DFT results

Calculations on CsLiHgBr4 in P2_1/m with r2SCAN+rVV10 yield an electron effective mass along [010] of 0.43 m_0, a m_e* (2° from [101]) of 0.65 m_0 and an electron m* at 22° relative to the a axis of 0.88 m_0.
With r2SCAN meta-GGA, we obtain for YPdPtAl in P-6m2 a CIE L* of 75, a CIE 1976 a* coordinate of 13, a CIE b* of 12 and a CIELAB chroma C* of 18.
With r2SCAN meta-GGA, we obtain for Ba2Zn3AlSn4 in P-4m2 a partial DOS of Ba 5d states at E_F per eV and Ba atom of 0.16, a partial DOS of Zn 3d states at E_F per eV and Zn atom of 0.006, a partial DOS of Al 3p states at E_F per eV and Al atom of 0.12, a partial DOS of Sn 5s states at E_F per eV and Sn atom of 0.040 and a partial DOS of Sn 5p states at E_F per eV and Sn atom of 0.24.
Calculations on Ra2Cu3O4Br2 in I4/mmm with r2SCAN+U yield a formation enthalpy of -1.65 eV per atom.
With HSE06 hybrid DFT, we obtain for C4H5CoN9 in P21/c a theoretical band gap of 3.09 eV.
With r2SCAN meta-GGA, we obtain for PdAgSn2 in P-3m1 a density of states at the Fermi energy including spin-orbit interaction of 0.35 per eV per atom.
With r2SCAN meta-GGA, we obtain for WB2 in Pmmn a modulus of rigidity of 253 GPa, a Young's modulus of 600 GPa, a lateral contraction ratio ν of 0.19, a mass per unit volume of 11.9 g/cm3, a bulk modulus (K) of 318 GPa and an A_U of 0.44. In experiments on WB2 (P63/mmc), the bulk modulus is 349 GPa (powder, ultrasonic). In experiments on WB2 (hexagonal), the density is 12.75 g/cm³.
Calculations on RuPdPt4 in P4/mmm with r2SCAN meta-GGA yield a density of states at the Fermi energy including spin-orbit interaction of 1.23 per eV per atom.
Calculations on ScMg2 in I4/mmm with r2SCAN meta-GGA yield a reflectance at 450 nm of 55 %, a reflectance at 550 nm of 51 %, a reflectance at 633 nm of 55 % and a reflectance at 650 nm of 56 %.
With r2SCAN+U, we obtain for NiTh(PO4)2 in P-3m1 a hole effective mass in the ab plane of 1.9 m_0 and a c-axis hole mass m_h,c of 6.0 m_0.
Calculations on AuSc3O6 in P-1 with r2SCAN meta-GGA yield a C45 of 2.5 GPa, a C46 of 5.8 GPa and a C56 of -3.5 GPa.
With r2SCAN meta-GGA, we obtain for Ru5Ir7 in Cm a Fermi-level density of states of 0.93 per eV per atom.
With r2SCAN meta-GGA, we obtain for Cs3Pb2PaO6 in P-3m1 an E above hull of 0.0 meV per atom, a cohesive energy of 4.81 eV per atom, a mass per unit volume of 6.82 g/cm3 and a formation enthalpy with spin-orbit coupling of -2.193 eV per atom.
Calculations on AgSn2Bi in R-3m with r2SCAN+rVV10 yield an unscreened Drude plasma energy of 9.37 eV, a lowest of the three principal unscreened plasma energies of 8.39 eV, a lowest-energy plasmon of 12.43 eV, a plasmonic FOM (−Re ε/Im ε) at 633 nm of 2.1, an α_s (opaque sample) of 14 % and a visible transmittance T_vis at a film thickness of 10 nm of 22 %.
Calculations on SrMg2CoH8 in P-3m1 with r2SCAN meta-GGA yield an average Bader volume of Sr of 18.8 Å^3, an average Bader volume of Mg of 5.4 Å^3, an average Bader volume of Co of 11.4 Å^3 and an average Bader volume of H of 9.0 Å^3.
Calculations on EuAtBr in Pnma with r2SCAN+rVV10 yield an average Bader volume of Eu of 21.7 Å^3, an average Bader volume of At of 46.0 Å^3 and an average Bader volume of Br of 32.5 Å^3.
With r2SCAN+rVV10, we obtain for La4As2TeSe in P2/m an average Bader volume of La of 23.6 Å^3, an average Bader volume of As of 35.3 Å^3, an average Bader volume of Te of 41.1 Å^3 and an average Bader volume of Se of 35.5 Å^3.
With r2SCAN meta-GGA, we obtain for TaNb12Sb3 in Pmmm an absorptive part of the interband relative permittivity at 3 eV of 21 and an absorptive part of the interband relative permittivity at 5 eV of 11.
Calculations on ZrRh2Au in P4/mmm with r2SCAN meta-GGA yield a Fermi-level density of states of 0.72 per eV per atom.
Calculations on Ra2ScUO6 in Fm-3m with HSE06 hybrid DFT yield a maximum absolute local magnetic moment on U (atomic-sphere integration) of 0.88 Bohr magnetons.
With r2SCAN meta-GGA, we obtain for Na2MnNpSe4 in P2/m a size of the spin moment per manganese atom with spin-orbit interaction included of 4.45 Bohr magnetons and a size of the spin moment per neptunium atom with spin-orbit interaction included of 2.89 Bohr magnetons.
Calculations on KGaOS in Pmc21 with r2SCAN meta-GGA yield a m_e* (DOS) of 0.34 m_0, an effective density of states for electrons at T = 300 K of 5.1e+18 cm⁻³, a gap to the next-higher conduction band of 1.87 eV, a hole mass of 1.5 m_0, a hole density-of-states effective mass of 1.6 m_0 and a N_V (300 K) of 4.9e+19 cm⁻³.
With r2SCAN+rVV10, we obtain for KTcH2F8 in P-1 an atomic volume of 13.3 A^3/atom.
With r2SCAN meta-GGA, we obtain for Ti2MnCo3 in Cmmm a Ti-site V_zz of 0.17 ×10²¹ V/m², an electric field gradient asymmetry η at the titanium nucleus of 0.60, a magnitude of the Ti quadrupole coupling constant of 0.994 MHz, a position of the highest-frequency peak in the titanium NQR spectrum of 0.205 MHz, a Mn-site V_zz of 0.61 ×10²¹ V/m² and an electric field gradient asymmetry η at the manganese nucleus of 0.73.